Computed values

Formula; Symmetry; Case; Functional; Remark; Volume [Å^3/atom]; experimental value
PdNiGe; P63/mmc; -; PBEsol; -; 13.3; -
antifluorite Mg2Sn; Fm-3m, #225; pressure: 0.5 GPa; MACE-MPA-0 (machine-learned potential); -; 25.6; Mg2Sn (Fm-3m) at ambient pressure: volume = 25.80 Å³/atom (diffraction)
Ag6Cl8Mg; Fm-3m, #225; +0.8% (110) biaxial strain; PET-OMAD-S (machine-learned potential); -; 21.4; -
TiCo2Mn; Fm-3m; -; r2SCAN; doubtful; 12.5; -
Eu2STe; P4/mmm, #123; -; CHGNet 0.3.0 (machine-learned potential); -; 30.9; -
AlBiMg14; P-6m2, #187; -; PET-MAD-S 1.6 (machine-learned potential); -; 22.6; -
Al2AsGa2P2Sb; Cm, #8; -0.5% (100) biaxial strain; GFN1-xTB (tight binding); -; 23.0; -
Cd4O8SiSn; C2/m, #12; -; PBEsol; -; 13.0; -
Sn2Cd2Se3Te; P4/mmm; -; SevenNet-0 (machine-learned potential); -; 26.9; -
CN3Zr4; Pm-3m, #221; -1.2% (001) biaxial strain; PET-MAD-S 1.6 (machine-learned potential); -; 12.1; -
CoGe2Ni3Si2; Pm, #6; -; PBE; -; 12.9; -
γ-Ni; -; -; PBE; -; 10.9; volume = 10.94 Å³/atom (diffraction)
GePb6Sn; P-42m, #111; +1.5% (001) biaxial strain; r2SCAN; -; 38.9; -
O2SnZn; P4mm, #99; -; rev-vdW-DF2; -; 16.2; -
WC-type MoP; -; under uniaxial strain of -0.8% in the [0001] direction; LDA; -; 14.0; unstrained MoP (P-6m2): volume = 14.35 Å³/atom (diffraction)
O6Pb2TiZr; P4/mmm, #123; -; r2SCAN; -; 13.3; -
AgBa2IO6; Fm-3m, #225; pressure: 6 GPa; MACE-MPA-0 (machine-learned potential); -; 14.8; -
AsB4P2Sb; Pmm2, #25; -; MACE-MPA-0 (machine-learned potential); -; 13.8; -
CdS2Zn; P3m1, #156; -; LDA; -; 21.3; -
In2GaAlO6; R3; +1% biaxial strain in the (11-20) plane; SevenNet-l3i5 (machine-learned potential); -; 11.3; -
NaO2Rh; Fd-3m, #227; -; PBE; -; 11.1; NaO2Rh (R-3m): volume = 10.75 Å³/atom (diffraction)
N8PbSi5; I-4, #82; -; GFN1-xTB (tight binding); -; 11.3; -
Ge7Si4Sn; Cm, #8; -; GFN1-xTB (tight binding); -; 24.1; -
MgO7Zn6; Imm2, #44; +3% (001) biaxial strain; PBE; -; 12.5; -